Calculations on MgTa$_3$C (Pm$\bar{3}$m, No. 221) with PBEsol yield an incompressibility of 198 GPa.
Calculations on Mg$_7$In (P$\bar{6}$m2, No. 187) with LDA yield a N(E) within ~0.2 eV of E$_F$ of 0.412 states/eV per atom.
Calculations on CdIn$_2$S$_4$ (P$\bar{4}$2m, No. 111) with PBEsol yield a lowest zone-center optical phonon frequency (negative if imaginary) of 59.79 cm-1, an orientationally averaged electronic relative permittivity ε$_r$,∞ of 6.254 and a mean long-wavelength refractive index of 2.501. In experiments on CdIn2S4 (Fd-3m), the refractive index is 2.55. In experiments on CdIn2S4 (Fd-3m), the electronic permittivity is 6.5.
Calculations on ReIr$_5$ (Cmmm, No. 65) ((001) in-plane biaxial strain of +3%) with PET-OMAD-S (machine-learned potential) (remark: without LO-TO splitting) yield an ω$_{max}$(Γ) of 186 cm-1.
Calculations on Zr$_2$CoNi (P2$_1$/m, No. 11) (at 12 gigapascals) with EAM (force field) (remark: doubtful: it relaxed to a cell whose proportions differ from the given one's by over 8%; without LO-TO splitting) yield an ω$_{max}$(Γ) of 321 cm-1.
Calculations on SrPdZn2In (Imm2) with LDA yield a calculated E$_g$ of 0.00 eV.
With rigid-ion Morse (force field), we obtain for geikielite (MgTiO$_3$) (R$\bar{3}$, No. 148) (-3.6% axial strain in the [1$\bar{1}$00] direction) a volume of 10.4 Å3/atom. Experiment gives unstrained MgTiO3 (R-3) a volume of 10.26 Å³/atom (diffraction).
Calculations on Mg$_3$Y$_2$Hf (P4/mmm, No. 123) with optB88-vdW yield a N(E) within ~0.2 eV of E$_F$ of 1.062 states/eV per atom.
With r²SCAN, we obtain for rock-salt CaO (Fm-3m) (-1.5% uniaxial strain along [110]) a lowest zone-center optical phonon frequency (negative if imaginary) of 282.8 cm-1.
With r²SCAN, we obtain for Ga$_2$AlPSb$_2$ (Imm2, No. 44) (remark: doubtful) an effective mass of electrons of 0.08 m_e.
Calculations on LiFeZr2O6 (R3) with PBEsol (remark: without LO-TO splitting) yield an ω$_{max}$(Γ) of 680 cm-1.
With r²SCAN, we obtain for In2B5P3As4 (R3m) a N(E) within ~0.4 eV of E$_F$ of 0.128 states/eV per atom.